First-principles data

MoRe3P2 (Pmn21) by r2SCAN meta-GGA → formation energy -0.32 eV per atom
BaAl2O4 (P6322) by the RPA on formation and cohesion (on PBEsol's orbitals) → RPA-calculated E_form -3.32 eV per atom, RPA cohesive energy 5.86 eV per atom; vs expt.: BaAl2O4 (P63): formation enthalpy -2324 kJ/mol (298 K, Kubaschewski's thermochemical tables)
potassium iridium arsenide KIr2As2 (I4/mmm, no. 139) by r2SCAN meta-GGA → ρ 8.79 g/cm³, cohesive energy Ec 4.71 eV per atom, electronic density of states at the Fermi level N(EF) 0.25 per eV per atom
Al6C3N2 (R-3m) by DFT (PBE) → ρ 2.99 g/cm³, decomposition energy ΔEd (compound minus competing phases) 91 meV atom⁻¹, cohesive energy Ec 5.44 eV per atom, electronic density of states at the Fermi level N(EF) 0.08 per eV per atom; vs expt.: density 3.076 g/cm³ (X-ray density, X-ray diffraction)
lanthanum platinum bromide LaPtBr (P2_1/c, no. 14) by DFT (PBE) → ρ 8.24 g/cm³, decomposition energy ΔEd (compound minus competing phases) 78 meV atom⁻¹, cohesive energy Ec 5.15 eV per atom, electronic density of states at the Fermi level N(EF) 0.33 per eV per atom
ZrTi3Ni12 (P63/mmc) by r2SCAN meta-GGA → magnetic moment per atom 0.00 μB/atom
zinc manganese chloride ZnMnCl4 (P2/m, no. 10) by r²SCAN+U+rVV10 → ρ 3.31 g/cm³, decomposition energy ΔEd (compound minus competing phases) 13 meV atom⁻¹
Ta6C3S (R-3m) by r²SCAN+rVV10 → majority-minus-minority spin polarisation of the current 0.0 %
manganese iron fluoride MnFeF6 (C2/c, no. 15) by r2SCAN meta-GGA → ρ 2.72 g/cm³, decomposition energy ΔEd (compound minus competing phases) 45 meV atom⁻¹, cohesive energy Ec 4.33 eV per atom
La-Pt compound LaPt3 (P6_3/mmc, no. 194) by r2SCAN meta-GGA → magnetic moment per atom 0.00 μB/atom
Ge(TeO3)2 (P2_1, no. 4) by DFT (PBE) → magnetic moment per atom 0.00 μB/atom
Mn(NH3)Se (P2_1/m, no. 11) by r²SCAN+rVV10 → ρ 2.84 g/cm³, decomposition energy ΔEd (compound minus competing phases) -11 meV atom⁻¹, cohesive energy Ec 3.56 eV per atom